First-principles data

- InS2 [C2/m]: DFT-HSE06 calculated direct band gap 1.96 eV
- Zr2ZnGa2 [P4/mbm], (301) surface: DFT-r2SCAN γ_surf 1.7 J m⁻²
- SnCoFe2 [F-43m], interstitial Br atom: DFT-r2SCAN (remark: with the framework broken) binding energy for single-Br insertion -6.33 eV
- Rh5Ru3 [Pmm2]: DFT-r2SCAN K0 302 GPa
- PbSi3 [P-4m2]: r2SCAN+rVV10 (remark: with most of the surface rearranged) elongation of the equilibrium crystal shape 1, equilibrium morphology flatness 1.09, percentage of total facet area from the dominant form in the equilibrium morphology 57 %, Wulff-averaged surface energy 0.83 J m⁻², energy of formation of a 5 nm nanocrystal 0.454 eV atom⁻¹, ECS sphericity 0.95
- NiCu2TeO6 [I2_12_12_1]: r2SCAN+U E_form -1.0 eV atom⁻¹
- Ga4Sb3As(100) surface [P-43m]: r2SCAN+rVV10 γ_surf 0.9 J m⁻²
- NaAl(CO3)F2 [Imma]: DFT-HSE06 calculated direct band gap 6.87 eV
- TlZn4Tb5(110) surface [P4/mmm]: RPBE RPBE ΔE_ads(*N) -0.98 eV
- AlPO4 [P2_1]: DFT-r2SCAN cell volume per atom 15 Å³/atom; vs expt.: AlPO4 (P3221): volume = 12.88 Å³/atom (298 K, diffraction)
- GaS [R-3m]: DFT-r2SCAN splitting between the spin-up and spin-down conduction band minima 0.00 eV, interband spacing to the next-higher band at the electron band edge 1.32 eV, minimum VB1–VB2 splitting over states near the VBM 1.49 eV, lowest hole effective mass in any crystal direction 0.20 m₀, maximum eigenvalue of the hole effective-mass tensor 2.09 m₀, depth of the highest opposite-spin valence state below the valence band maximum 0.00 eV
- L21 GaTaNi2(110) surface, no spin: DFT-r2SCAN γ_surf 2.1 J m⁻²
- double perovskite MnNiY2O6: DFT-r2SCAN magnetic moment per atom 0.5 Bohr magnetons per atom; vs expt.: saturation moment per atom = 0.485 μB (polycrystal, magnetisation at 5 K and 5 T)
- Cr2F5 [C2/c]: r2SCAN+U max. atomic moment 3.06 μ_B, μ_0M_s 0.00 T, energy of the lowest non-ferromagnetic order relative to the ferromagnetic state -9 meV per magnetic atom; vs expt.: ordered moment = 3.59 μB (for Cr, 2 K, neutron powder diffraction)
- V2Ba2O7 [P-1], Bi atom occupying a vanadium lattice site: r2SCAN, against HSE06's band edges donor transition level below the conduction band minimum 3.10 eV, acceptor charge transition level referenced to the VBM 3.05 eV, ionisation energy of the defect's deepest level with respect to the closer band edge 2.10 eV, defect emission peak energy 1.88 eV, classical capture barrier 0.75 eV
- V2MnO5(011) surface [Cmcm], on: cation: r2SCAN+U adsorption energy E_ads of H2O on a surface metal or metalloid cation -1.23 eV, adsorption energy E_ads of NH3 on a surface metal or metalloid cation -1.59 eV, H2O adsorption energy minus NH3 adsorption energy on a metal/metalloid cation 0.36 eV
- SrCa(O2)2 [C2]: r2SCAN+rVV10 elongation of the equilibrium crystal shape 1.01
- HfGa8C7 [R-3m]: DFT-r2SCAN calculated direct band gap 1.31 eV
- Ni4Ca3Ge4 [I-43m]: DFT-r2SCAN calculated energy gap 0.0 eV
- Ni3Si2 [Cmcm], compare: mixture: RPBE against the same mixture relaxed again RPBE formation energy with respect to the mixture of competing phases 7 meV per atom
- BaZnC2O6 [R-3]: DFT-r2SCAN magnetic moment per atom 0.0 Bohr magnetons per atom
- CdGa4Sb4S [I-4]: DFT-r2SCAN cell volume per atom 28 Å³/atom
- Sc2Mn4Al3C3 [C2/c]: r2SCAN+rVV10 (remark: the magnetic order is undecided) max. atomic moment 2.18 μ_B, μ_0M_s 0.10 T, absolute spin polarisation at the Fermi level 12 %, energy of the lowest non-ferromagnetic order relative to the ferromagnetic state -44 meV per magnetic atom
- KSbSe2 [P-1]: DD-RSH-CAM with spin-orbit coupling offset of the lowest direct gap above the band gap calculated with DD-RSH-CAM 0.04 eV